DFT results

| Compound | Space group | System | Functional | Remark | Volume per atom [A^3/atom] | observed |
|---|---|---|---|---|---|---|
| rhombohedral GaN | R-3m | - | PBE | - | 12.4 | GaN (P63mc): volume 11.52 Å³/atom (diffraction) |
| orthorhombic RuB2 | Pmmn | biaxially strained by +1.6% in the (001) plane | MACE-MPA-0 (machine-learned potential) | - | 9.1 | unstrained RuB2 (Pmmn): volume 8.97 Å³/atom (diffraction) |
| monoclinic WGeSi | Cm | uniaxial strain ∥ [001]: -1.6% | PBEsol | - | 14.0 | - |
| BAlAsSb | P3m1 | - | PET-OMat-S (machine-learned potential) | - | 20.7 | - |
| orthorhombic ordered Ge0.25Si0.75O2 | Cmmm | uniaxial strain ∥ [010]: -2.25% | PET-OMat-S (machine-learned potential) | - | 8.3 | - |
| tetragonal Os2ZrMgC4 | P4mm | biaxially strained by -2% in the (110) plane | CHGNet 0.3.0 (machine-learned potential) | - | 12.0 | - |
| TaWCSi | C2/m | -1.2% biaxial strain in the (001) plane | SCAN | - | 12.6 | - |
| ZrTe2 | P-3m1 | +3% biaxial strain in the (0001) plane | LDA | - | 29.8 | - |
| tetragonal In2NAs | P-4m2 | - | r2SCAN+D3(BJ) | - | 21.1 | - |
| Zn4SSe3 | Cm | - | LDA | - | 20.7 | - |
| monoclinic CoSb2 | P21/c | +1.2% uniaxial strain along [100] | SevenNet-0 (machine-learned potential) | - | 20.5 | - |
| orthorhombic TiC2O6 | C222 | - | optB88-vdW | - | 11.6 | - |
| GeSi2O6 | C2 | +1.2% uniaxial strain along [001] | rigid-ion Morse (force field) | - | 13.9 | - |
| In3P2As | Pmn21 | - | PET-MAD-S 1.6 (machine-learned potential) | - | 26.6 | - |
| rhombohedral ordered In0.5Al1.5O3 | R3 | biaxially strained by -1.5% in the (11-20) plane | PBEsol | - | 9.3 | - |
| rhombohedral GaSbSTe2 | R3m | - | PBEsol | - | 25.0 | - |
| CdZnSeTe | P3m1 | - | LDA | - | 26.8 | - |
| PtCoNiSi6 | P3m1 | at 4.5 GPa | PBEsol | - | 13.4 | - |
| orthorhombic Sn2Mn5Ti | Amm2 | - | PBE | doubtful | 14.6 | - |
| SrBaTi2O6 | P4/mmm | - | PET-OMAD-S+D3(BJ) (machine-learned potential) | - | 11.9 | - |
| cubic SnTiSr2O6 | Fm-3m | uniaxial strain ∥ [110]: -0.8% | PET-OMat-S (machine-learned potential) | - | 13.0 | - |
| Pb2HfTiO6 | P4/mmm | at 4 GPa | PBE | - | 13.2 | - |
| tetragonal TaLiO3 | P4/mbm | - | r²SCAN | - | 11.3 | TaLiO3 (R3c): volume 10.56 Å³/atom (diffraction) |
| orthorhombic ordered GeZr0.5Hf0.5O3 | Pmm2 | - | PBEsol | - | 13.7 | - |
| monoclinic NiCoGeSi | Pm | - | SevenNet-0 (machine-learned potential) | - | 12.7 | - |
| tetragonal Zn2ScGe | P4/mmm | - | PBEsol | - | 16.0 | - |
| hexagonal Li3N | P6/mmm | biaxially strained by -0.5% in the (0001) plane | SevenNet-l3i5+D3(BJ) (machine-learned potential) | - | 10.5 | unstrained Li3N (P6/mmm): volume 11.36 Å³/atom (diffraction) |
| monoclinic NbHf5C6 | C2/m | biaxially strained by -1.2% in the (001) plane | PBE | - | 12.1 | - |
| tetragonal InZn2CuSe4 | I-42m | - | PBE | - | 24.4 | - |
| trigonal ScY2LaO6 | P3m1 | - | PBEsol | - | 13.3 | - |
| orthorhombic CrMoO6 | Amm2 | biaxially strained by +1.5% in the (001) plane | PBEsol | - | 13.9 | - |
| W4SeS7 | R3m | -1% biaxial strain in the (0001) plane | PBE+D3(BJ) | - | 17.4 | - |